First-principles data

Formula & Symmetry & Functional & Mean atomic volume [Å³ per atom] & measured \\
\hline
TiRu2PtAl2 & Cmmm & PET-OMAD-S (machine-learned potential) & 13.7 & - \\
tetragonal BeSO4 & I-4, tetragonal & AM05 & 12.2 & volume 11.59 Å³/atom (diffraction) \\
orthorhombic Sr2YScPt4Zn2 & C222, orthorhombic & LDA & 20.9 & - \\
monoclinic Ga2ZnSnN4 & Pm, monoclinic & GGA-PBEsol & 12.4 & - \\
WZ InP & - & PET-OMAD-S (machine-learned potential) & 25.4 & InP (F-43m): volume 25.41 Å³/atom (diffraction) \\
tetragonal LiSrAs & P4/nmm, tetragonal & r²SCAN & 23.3 & LiSrAs (Pnma): volume 23.13 Å³/atom (295 K, diffraction) \\
triclinic CuAgCdSiSe2Te2 & P1, triclinic & r²SCAN & 26.7 & - \\
CoPSe & P213 & GGA-PBEsol & 14.0 & - \\
Ca3Sn2PbSe6 & C2/m & N12 & 26.5 & - \\
La2Sb & P4/nmm & r2SCAN+SOC & 33.5 & La2Sb (I4/mmm): volume 32.32 Å³/atom (diffraction) \\
orthorhombic TiRuAuPt & Pmmm, orthorhombic & MACE-MPA-0 (machine-learned potential) & 15.4 & - \\
orthorhombic Al5N2P3 & Imm2, orthorhombic & HISS & 15.5 & - \\